Computed values

- orthorhombic Mn₅CP₂ [Pmna]: r2SCAN+rVV10 magnetic moment per atom 0.1 Bohr magnetons per atom
- tetragonal Ni₂CrO₅ (nickel chromium oxide) [I4₁/amd]: hybrid DFT (HSE06) computed energy band gap 1.5 eV
- hexagonal CdMoN₂ (cadmium molybdenum nitride) [P6₃/mmc]: hybrid DFT (HSE06) computed energy band gap 0.0 eV
- orthorhombic PtAu₂O₅ (platinum gold oxide) [Pmma]: DFT (r2SCAN) (remark: the magnetic order is undecided) magnetic moment per atom 0.0 Bohr magnetons per atom
- tetragonal Ti-Cu-Sn compound Ti₂CuSn [I4/mcm]: DFT (r2SCAN) (remark: the magnetic order is undecided) magnetic moment per atom 0.0 Bohr magnetons per atom
- KSr3AlTiRu2O12 [Fd-3m]: DFT (r2SCAN) E(lowest collinear) − E(noncollinear) 0.0 meV per magnetic atom, noncollinear stabilization energy with the crystal structure held fixed 0.0 meV per magnetic atom, noncoplanar energy gain ΔE vs. the lowest collinear or coplanar spin arrangement 0.0 meV per magnetic atom, energy lowering from the trial's own spin structure to the most stable one found, whether collinear or non-collinear 6.4 meV per magnetic atom, net magnetic moment per magnetic atom with unconstrained spin directions 0.00 μ_B, net magnetization μ₀M with unconstrained spin directions 0.00 T
- tetragonal Cr₂ReO₆ (chromium rhenium oxide) [P4₂/mnm]: DFT (r2SCAN) (remark: the magnetic order is undecided) maximum local moment m_max 2.36 μ_B, saturation magnetic polarisation Js 0.00 T, energy change from FM to the most stable non-FM ordering -1 meV per magnetic atom; vs measured: ordered moment = 1.63 μB (for Cr, 2 K, neutron powder diffraction)
- NbV5Au2 [P-4m2], (111) surface: DFT (r2SCAN) work function φ 4.1 eV